DFT results

crystal, symmetry, system, theory, remark, result
RbGaO2, I-42d, -, HSE06 hybrid DFT, -, calculated Eg^dir 4.85 eV; calculated Eg^SOC 4.81 eV; D_calc 4.74 g cm⁻³; ΔE vs. competing phases -92 meV per atom
Ta3Be2Si, Cmcm, (010) slab, r2SCAN meta-GGA, -, surface energy per unit area 3.59 J m⁻²
NdMgAlGeTe2, R-3m, -, r2SCAN meta-GGA, -, shear elastic modulus 18 GPa; Young modulus 45 GPa
Mg2CdS3, P-3m1, -, "a hybrid's calculation of manganese's light (HSE06 ΔSCF on r2SCAN+U's structure, scaled to measurement)", -, photon energy of Mn(II) emission 1.86 eV
RbMgSb, P63/mmc, -, r2SCAN meta-GGA, -, average volume per atom 37.7 Å³ per atom
Pt3Ga2GeSi3, Pcca, (111) slab, r2SCAN meta-GGA, -, surface energy per unit area 1.02 J m⁻²
LuAgI4, P2/c, (100) slab, r2SCAN meta-GGA, may be polar, surface energy per unit area 0.22 J m⁻²
Ta4HgTe2, I4/mmm, -, r2SCAN meta-GGA, -, average volume per atom 25.2 Å³ per atom
Li2ZnMo2O8, R3, -, r2SCAN meta-GGA, -, shear elastic modulus 14 GPa; Young modulus 36 GPa
Ca2BeSb2, I-42d, -, r2SCAN+rVV10, -, formation enthalpy -0.89 eV per atom
NaAlTe2, Pna21, -, r2SCAN+rVV10, -, incompressibility 18 GPa
Pb2Mn3O8, R-3m, (0001) slab, r2SCAN+U+rVV10, -, E_vac − E_VBM 5.24 eV
MgZn3Pt2O8, Cmm2, (021) slab, r2SCAN meta-GGA, may be polar, surface energy per unit area 1.64 J m⁻²
Hf5N6, P-3m1, (0001) slab, PET-MAD, -, MLIP molecular adsorption energy of H2O (MLIP-relaxed structures) -0.49 eV
Sc12AlSe16, P2/m, -, r2SCAN meta-GGA, -, total magnetic moment per atom 0.00 μB per atom
NaNbTe2, P63/mmc, (10-13) slab, r2SCAN+rVV10, perhaps lowered by a distortion, surface energy per unit area 0.50 J m⁻²
LiBa15GdNi15O32, P1, -, r2SCAN+U, -, D_calc 6.04 g cm⁻³; ΔE vs. competing phases 55 meV per atom
Ba3Ga2O6, I4/mmm, -, HSE06 hybrid DFT, -, calculated band gap 2.42 eV
Hf8CuAu3, P4/mmm, (113) slab, r2SCAN meta-GGA, -, WF 4.13 eV
Li2Fe3Ir8Al3, Pm-3m, (100) slab, r2SCAN meta-GGA, -, surface energy per unit area 2.70 J m⁻²
Be2FeAl3O8, P21/m, "neutral O vacancy (V(O)), O-rich", r2SCAN+U, -, defect formation enthalpy ΔHf 5.62 eV
Sb7Te, R-3m, -, r2SCAN+rVV10, -, D_calc 6.27 g cm⁻³; ΔE vs. competing phases 101 meV per atom; cohesive energy 2.68 eV per atom; DOS at EF 0.17 per eV per atom
U3Cu3Sn4, I-43d, face: (1 0 0), "PET-OMat, on slabs that it relaxed and DFT didn't", -, "area-weighted surface energy ⟨γ⟩ from the Wulff construction (MLIP-relaxed slabs, no DFT relaxation) 1.13 J m⁻²; area fraction of the dominant facet family in the Wulff shape (slabs relaxed by MLIP only) 50 %; flatness of the equilibrium crystal shape from slabs relaxed only with a machine-learned interatomic potential 1; equilibrium crystal shape (ECS) elongation from MLIP-only slab relaxations 1; ECS sphericity from surface slabs optimised with an ML potential alone 0.98; percentage of {100} faces in the equilibrium morphology by area, from slabs optimized solely with a machine-learning force field 1 %"
RuB2, Pmmn, (110) surface, r2SCAN meta-GGA, -, WF 5.31 eV